DFT results

## Ge2NiPd2Ti (No. 115)
SevenNet-l3i5 (machine-learned potential) results
lowest zone-centre optic mode frequency (negative when imaginary): 37.67 1/cm

## P2ScZr (No. 227)
AM05 results
remark: doubtful: it includes the strain energy of another functional's geometry
ΔE relative to the R-3m configuration: 0.116 meV/atom

## Cr2Ga2Se5 (P-3m1)
DFT-LDA results
remark: without LO-TO splitting
top zone-centre optical mode: 273 1/cm

## Al3LaPd4 (No. 12), +2% equibiaxial strain in (0001)
HSE06 hybrid DFT results
density of states N(E) averaged over approximately E_F ± 0.2 eV: 0.378 states/eV per atom

## MgPbSeTe (No. 99)
HSE06 hybrid DFT results
computed bandgap energy: 0.00 eV

## BiCu6SbSe8 (No. 38), +1.2% equibiaxial strain in (001)
PET-MAD-S 1.6 (machine-learned potential) results
atomic volume: 23.3 Å^3/atom

## Cu6Pd2Pt (No. 12)
PBEsol+DMFT results
largest lasting magnetic moment of any d shell in the paramagnetic regime: 0.000 μ_B
max. instantaneous d moment: 0.576 μ_B
mass enhancement m*/m: 1.006

## Zr2TiCo3Cu6 (Fmmm), -1.6% biaxial strain in the (001) plane
DFT (PBEsol) results
density of states N(E) averaged over approximately E_F ± 0.4 eV: 0.389 states/eV per atom
strain-induced change in total energy: 4.270 meV/atom
mean in-plane stress σ_∥ (positive = tensile): -3.181 GPa

## K3MgO12P3Zn2 (No. 5), cell parameters taken from K3MgZn2As3O12
PBEsol0 results
computed direct band gap: 6.578 eV

## C2CuF6O6S2 (No. 2), -1% [010] uniaxial strain
r2SCAN+D3(BJ) results
magnetization M: 0.06 Bohr magnetons per atom

## Cl3KTi (No. 194)
TM results
computed bandgap energy: 0.00 eV

## PbSr4Te5 (No. 139)
DFT-LDA results
heat of formation: -1.56 eV/atom

## Na2IrF6 (P-31m)
HSE06 hybrid DFT results
atomic volume: 13.6 Å^3/atom

## Ca2HfO4 (I4/mmm)
G0W0+BSE results
binding energy E_b of the lowest-energy direct exciton: 0.568 eV
BSE refractive index at 589 nm: 1.997

## FeRhSi2Sr2 (No. 115)
DFT (PBEsol) results
atomic volume: 23.0 Å^3/atom

## CaIrO3 (No. 182), +0.5% equibiaxial strain in (0001)
HISS results
computed bandgap energy: 0.00 eV
measured: unstrained CaIrO3 (post-perovskite, Cmcm): band gap 0.34 eV (resistivity)